Simulation summary

PBE0 run on monoclinic Y2ScInN4 (space group C2/m, monoclinic) finished: calculated largest Eg near the Fermi energy = 2.658 eV, calculated E_gap (HOMO-LUMO) = 2.658 eV
PBE run on rhombohedral Ge5Si (space group R3, rhombohedral), neutral germanium vacancy (site 6 of 6), simulation box of 24 atoms finished: calculated E_gap (HOMO-LUMO) = 0.000 eV
r2SCAN run on orthorhombic ordered GaAs0.4Sb0.6(100) slab (space group Imm2, orthorhombic), 8.4 Å thick finished: electron affinity (EA) = 3.89 eV
HSE06+D3(BJ)-ATM run on orthorhombic W2MoSi6 (space group C222, orthorhombic) finished: calculated band gap = 0.31 eV
SevenNet-l3i5 (machine-learned potential) run on monoclinic GeCN2O (space group Cc, monoclinic) finished: enthalpy of formation = -0.16 eV atom⁻¹
LDA run on InGa2As2Sb (space group P3m1), neutral In-on-As antisite (next to 3 Ga and 1 In), 24-atom cell, from the pure elements finished: energy of formation = 1.64 eV
HSE06@PBE run on orthorhombic Zn3O2S(100) slab (space group Imm2, orthorhombic), 5.2 Å thick finished: valence band maximum below the vacuum level = 7.20 eV
LDA run on trigonal Hf3CN2 (space group P-3m1, trigonal) finished: enthalpy of formation = -1.84 eV atom⁻¹
LDA run on orthorhombic calcium magnesium silicide (CaMgSi) (space group Pnma, orthorhombic), (001) facet, 16.5 Å thick finished: valence band maximum below the vacuum level = 2.78 eV
PBEsol run on SiGeN2O (space group P21) finished: mixing energy relative to Si2N2O and Ge2N2O in the Cmc21 structure = 2.538 meV atom⁻¹
PBEsol run on rhombohedral scandium orthoaluminate (ScAlO3) (space group R3, rhombohedral), substitutional titanium on the scandium site (site 2 of 2), sublattice concentration 1/8 finished: lattice constant a = 5.136 Å, c-axis length = 13.54 Å, mean dopant–neighbour distance over the 6 closest atoms = 2.061 Å, ΔV/V (per-atom volumes) = -0.162 %
PBE0@PBE run on MoSSe (space group P-6m2), neutral S interstitial, 24-atom cell finished: calculated largest Eg near the Fermi energy = 1.598 eV, calculated E_gap (HOMO-LUMO) = 1.598 eV [experiment: MoSSe (Janus 1H monolayer, P3m1): optical gap = 1.75 eV (monolayer, 77 K, photoluminescence)]